Calculated properties

AlPO2Se2 (space group P1)
functional: PBEsol
volume: 20.9 Å³ per atom

CO2 (space group P42/mnm), pressurized to 1 GPa
functional: PBEsol+D3(BJ)
remark: doubtful
hole mass (harmonic mean over directions): 2.596 m_e

Hf5Fe4Au (space group P4/mmm)
functional: SG4
density of states within about 0.2 eV of the Fermi level: 0.536 states/eV per atom

In2O2ClBr (space group Pmm2)
functional: HSE06+D3
mean electron mass: 0.32 electron masses

Ce2Co2TiGeH2 (space group P4mm)
functional: SevenNet-l3i5 (machine-learned potential)
elastic constant C44: 19.57 GPa
Poisson's ratio (Hill average): 0.366
longitudinal speed of sound in a polycrystal: 3.881 km/s
transverse speed of sound in a polycrystal: 1.782 km/s
elastic Debye temperature: 242.7 K

W3Ti2Si2C7 (space group R3m), +2% strain along [0001], no Poisson relaxation
functional: PET-OMat-S (machine-learned potential)
energy relative to the unstrained cell: 5.387 meV/atom
uniaxial stress, positive in tension: 6.998 GPa

La2Ir3CuGa4 (space group P-4m2), biaxially strained by -1% in the (110) plane
functional: r2SCAN
lattice constant a: 4.263 Å
lattice constant c: 10.35 Å
density: 10.57 g/cm³
mean distance to the nearest neighbour: 2.648 Å
shortest distance from La to its first shell of neighbours: 3.210 Å
longest distance from La to its first shell of neighbours: 3.360 Å

ZnAs2Te (space group R3m)
functional: rev-vdW-DF2
volume: 25.4 Å³ per atom

Fe2NiB (space group I-4), +4.5% uniaxial strain along [100], other dimensions held
functional: HSE06
net moment: 1.60 μB per atom

Au3Ag2Zn (space group Cmmm), -1.5% uniaxial strain along [100], other dimensions held
functional: PBEsol
density of states within about 0.4 eV of the Fermi level: 0.273 states/eV per atom
energy relative to the unstrained cell: 2.017 meV/atom
uniaxial stress, positive in tension: -2.611 GPa

YLuBi (space group P4/nmm)
functional: PET-OMAD-S (machine-learned potential)
shear modulus (Hill average): 25.96 GPa
Young's modulus (Hill average): 67.64 GPa
elastic constant C11: 76.58 GPa
elastic constant C12: 56.82 GPa
elastic constant C13: 31.30 GPa
elastic constant C33: 124.0 GPa

Ga6AlAs6Sb (space group R3m)
functional: r2SCAN
energy of formation: -0.43 eV per atom

MgCd5S2Te4 (space group P3m1)
functional: PBEsol
volume: 30.7 Å³ per atom

UPdGa (space group P-62m)
functional: PBEsol
lattice constant a: 6.763 Å
lattice constant c: 4.193 Å
density: 12.42 g/cm³
mean distance to the nearest neighbour: 2.727 Å

Pb3BeS4 (space group P4/mmm)
functional: PBEsol
energy of formation: -0.40 eV per atom

Ti3GaC (space group Pm-3m), biaxially strained by -3% in the (001) plane
functional: PBEsol
density of states within about 0.2 eV of the Fermi level: 0.630 states/eV per atom
energy relative to the unstrained cell: 34.09 meV/atom
mean in-plane stress, positive in tension: -13.86 GPa

Rb2FeF5 (space group P4/mmm), +3% uniaxial deformation along [001]
functional: HSE06
volume: 20.0 Å³ per atom
lab value: unstrained Rb2FeF5 (Pnma): volume = 16.48 Å³/atom (diffraction)

Ag4Tl4S6TeSe (space group P1), +3.6% uniaxial strain along [001], other dimensions held
functional: HSE06
theoretical smallest direct gap: 0.247 eV

EuAuBi (space group P63/mmc), at the lattice parameters of EuCuBi
functional: PBEsol
mean distance to the nearest neighbour: 2.871 Å
mean distance from the Au site to its 3 nearest neighbours: 2.642 Å

Pt2AgAuGa4 (space group Pm), biaxially strained by -1% in the (010) plane
functional: r2SCAN
density of states within about 0.2 eV of the Fermi level: 0.270 states/eV per atom
energy relative to the unstrained cell: 1.534 meV/atom
mean in-plane stress, positive in tension: -1.411 GPa

Hg4ZnSeTe4 (space group R3m)
functional: r2SCAN
volume: 32.9 Å³ per atom

C22H24S4 (space group P-1)
functional: SCC-DFTB+LJ (tight binding)
hole mass (harmonic mean over directions): 3.179 m_e

KYS2 (space group R-3m)
functional: HSE06
mean electron mass: 0.55 electron masses

Cs4CrGeBr12 (space group R-3m)
functional: PBEsol
volume: 32.9 Å³ per atom